PET-MAD-S 1.6+D3(BJ) (machine-learned potential) run on MgGaInO4 (R3m), [1-100]–[0001] shear strain: +3.6% finished: E_strain = 3.364 meV atom⁻¹, τ_shear = 2.629 GPa
r2SCAN run on Sc2RhLi (Fm-3m) finished: wavenumber of the lowest-lying optical phonon at the Brillouin zone centre (negative if imaginary) = 147.4 1/cm
mBJ run on tetragonal TiPbO3 (P4mm), under biaxial strain of +1.6% in the (110) plane, other dimensions fixed (remark: doubtful) finished: CBM effective mass = 1.17 m_0
AM05 run on HfWS3Te (P3m1) finished: density of states N(E) averaged over approximately EF ± 0.2 eV = 0.407 states/eV per atom
PBE run on InScN2 (R-3m) finished: incompressibility = 180 GPa
PET-OMat-S (machine-learned potential) run on PdPtCo2 (Cmmm), uniaxial strain ε = +2% along [001] finished: average volume per atom = 13.5 Å^3/atom
PBE run on InBP2 (P3m1) finished: average volume per atom = 18.5 Å^3/atom
PBEsol run on ScMo3N (Pm-3m), external pressure of 1.5 GPa finished: density of states N(E) averaged over approximately EF ± 0.2 eV = 0.998 states/eV per atom
Stillinger-Weber (force field) run on Zn4S3Te (P3m1) finished: single-crystal elastic constant C44 = 25.87 GPa, ν_VRH = 0.349, polycrystalline P-wave velocity = 5.840 km/s, transverse wave speed cT in a polycrystalline solid = 2.812 km/s, θD from elastic constants = 334.8 K
HSE06@PBE run on LuYLa2O6 (P3m1), ordered P3m1 structure with 10% unlike-atom pairs (remark: doubtful) finished: theoretical band-gap energy = 5.73 eV
PBE run on HgS (P3221) finished: mass density = 6.839 g/cc, average nearest-neighbour interatomic distance = 2.374 angstrom, unit-cell parameter a = 4.477 angstrom, unit cell dimension c = 9.764 angstrom, mean bond length between the S site and its 2 nearest neighbours = 2.374 angstrom; vs experimental value: density 8.1 g/cm³ (trigonal, red, 293 K), a = 4.15, c = 9.5 Å (cinnabar)
PBEsol run on Pb3CdTe4 (Pm-3m), (001) biaxial strain, ε = +0.8% finished: mass density = 7.991 g/cc, average nearest-neighbour interatomic distance = 3.166 angstrom, shortest bond length from Cd to its first coordination sphere = 3.166 angstrom, longest Cd–neighbour distance in the first coordination sphere = 3.195 angstrom, lattice strain perpendicular to the (001) planes = -0.123 %
PET-MAD-S 1.6 (machine-learned potential) run on PbSc3C (Pm-3m), (001) biaxial strain, ε = +0.75% finished: E_strain = 1.483 meV atom⁻¹, average in-plane stress (tensile positive) = 1.615 GPa
LDA run on MoO3 (Cmcm) finished: average volume per atom = 11.9 Å^3/atom; vs experimental value: MoO3 (Pnma): volume 12.68 Å³/atom (293 K, diffraction)
PBE run on MgSr2BaSi2O8 (P-3m1) finished: wavenumber of the lowest-lying optical phonon at the Brillouin zone centre (negative if imaginary) = 48.61 1/cm
LDA run on YGa2AlN4 (Pm) finished: CBM effective mass = 0.19 m_0
PBE run on anatase TiO2 (I41/amd), uniaxial strain ε = +1% along [110] finished: static relative permittivity = 64.6; vs experimental value: unstrained TiO2 (anatase, I41/amd): static permittivity 31
PBEsol run on Zr2TiPb3O9 (Cmmm), external pressure of 6 GPa (remark: doubtful) finished: directionally averaged hole effective mass (harmonic mean) = 0.455 m_0
PBEsol run on AlGaIn4As6 (P3m1) finished: unit-cell parameter a = 4.193 angstrom, unit cell dimension c = 20.75 angstrom, mass density = 5.285 g/cc, average nearest-neighbour interatomic distance = 2.553 angstrom
PBEsol run on NbZrPb2O6 (Fm-3m), (001) biaxial strain, ε = +2.4% finished: mass density = 8.145 g/cc, average nearest-neighbour interatomic distance = 2.198 angstrom, shortest bond length from Zr to its first coordination sphere = 2.059 angstrom, longest Zr–neighbour distance in the first coordination sphere = 2.143 angstrom, lattice strain perpendicular to the (001) planes = -1.379 %
WC run on tetragonal SnPbF4 (remark: doubtful: it includes the strain energy of another functional's geometry) finished: enthalpy of formation = -2.26 eV/atom
PBEsol run on Ruddlesden-Popper SnBa2O4 (I4/mmm) finished: theoretical lowest direct bandgap = 3.118 eV
PBEsol run on NaI (Fm-3m), +1.2% biaxial strain in the (001) plane finished: wavenumber of the lowest-lying optical phonon at the Brillouin zone centre (negative if imaginary) = 106.3 1/cm, ⟨ε∞⟩ = 3.450, n∞ (orientational average) = 1.857, refractive index difference ne − no = 0.000; vs experimental value: unstrained NaI (cubic, Fm-3m): refractive index 1.774 (at 589 nm); unstrained NaI (rock-salt, Fm-3m): electronic permittivity 2.91 (square of optical refractive index)
vdW-DF-C09 run on Co2PtNiSi4 (Pm), -1% biaxial strain in the (010) plane finished: density of states N(E) averaged over approximately EF ± 0.2 eV = 0.279 states/eV per atom, E_strain = 0.982 meV atom⁻¹, average in-plane stress (tensile positive) = -1.835 GPa
PBE run on Sn3Ge3N8 (R3) (remark: without LO-TO splitting) finished: highest optical phonon frequency at Γ = 776 1/cm
PET-OMAD-S (machine-learned potential) run on TaNb3C2N2 (Pmm2), +1% biaxial strain in the (001) plane finished: E_strain = 4.205 meV atom⁻¹, average in-plane stress (tensile positive) = 6.068 GPa
HSEsol run on HgF2 (Fm-3m) finished: theoretical lowest direct bandgap = 2.730 eV
LDA run on Pd2Co5Ni (P3m1) finished: magnetic moment per atom = 1.12 μB/atom
PBEsol run on AlGaSc2S6 (R3), uniaxial strain ε = +1% along [0001] finished: theoretical band-gap energy = 1.53 eV
LDA run on rhombohedral Sb (R-3m), -2.4% biaxial strain in the (0001) plane (remark: doubtful: the k-mesh, or the interpolation on it, may be too coarse) finished: density of states N(E) averaged over approximately EF ± 0.2 eV = 0.183 states/eV per atom
HSE06 run on GeSiO4 (Ima2), at 3 GPa finished: theoretical band-gap energy = 6.20 eV
PBEsol run on FeHfSr2O6 (P4/mmm) finished: density of states N(E) averaged over approximately EF ± 0.2 eV = 0.310 states/eV per atom, spin polarisation of the electronic states near the Fermi level = -84.89 %, largest local spin magnetic moment μ_spin = 2.311 μ_B